According to HSEsol, ThCr2Si2-type LaNi₂As₂ (+1.5% biaxial strain in the (001) plane) (remark: without LO-TO splitting) has a highest phonon wavenumber at q = 0 (without LO–TO splitting) of 236 1/cm.
At the r²SCAN level, monoclinic AgCNS (at 4 GPa) (remark: without LO-TO splitting) shows a highest phonon wavenumber at q = 0 (without LO–TO splitting) of 2200 1/cm. In the lab, AgCNS (C2/c) at ambient pressure shows a highest zone-centre phonon of 2150 cm⁻¹ (powder, Raman).
At the PET-OMAD-S (machine-learned potential) level, NbWRuC3 in Cm (remark: without LO-TO splitting) shows a highest phonon wavenumber at q = 0 (without LO–TO splitting) of 663 1/cm.
According to HSEsol, CsCl-type cobalt aluminide (+4.5% shear strain between [001] and [110]) (remark: without LO-TO splitting) has a highest phonon wavenumber at q = 0 (without LO–TO splitting) of 386 1/cm.
At the PET-OMAD-S (machine-learned potential) level, scheelite scandium vanadate (remark: without LO-TO splitting) shows a highest phonon wavenumber at q = 0 (without LO–TO splitting) of 811 1/cm. Experimentally, ScVO4 (I41/a) has a highest zone-centre phonon of 826.1 cm⁻¹ (powder, Raman).
At the r²SCAN level, TaCo2Ni in P4/mmm (remark: without LO-TO splitting) shows a highest phonon wavenumber at q = 0 (without LO–TO splitting) of 277 1/cm.
According to PET-MAD-S 1.6 (machine-learned potential), AgGa₂AsSe₂ in I4̄m2, no. 119 (remark: without LO-TO splitting) has a highest phonon wavenumber at q = 0 (without LO–TO splitting) of 265 1/cm.
At the HSE06 level, SrZnO₂ (strontium zinc oxide) in R3̄m, no. 166 (remark: without LO-TO splitting) shows a highest phonon wavenumber at q = 0 (without LO–TO splitting) of 765 1/cm.
At the PET-MAD-S 1.6 (machine-learned potential) level, HfSnO₄ in Cmmm, no. 65 (at 9 GPa) (remark: without LO-TO splitting) shows a highest phonon wavenumber at q = 0 (without LO–TO splitting) of 826 1/cm.
At the SevenNet-0 (machine-learned potential) level, CaIn2PbBr6 in R3 (remark: without LO-TO splitting) shows a highest phonon wavenumber at q = 0 (without LO–TO splitting) of 160 1/cm.
At the PET-MAD-S 1.6 (machine-learned potential) level, Sr₃SSe₂ in P3̄m1, no. 164 (+1% uniaxial strain along [1-100]) (remark: without LO-TO splitting) shows a highest phonon wavenumber at q = 0 (without LO–TO splitting) of 242 1/cm.
At the PBEsol level, Sn2C in Fm-3m (remark: without LO-TO splitting) shows a highest phonon wavenumber at q = 0 (without LO–TO splitting) of 122 1/cm.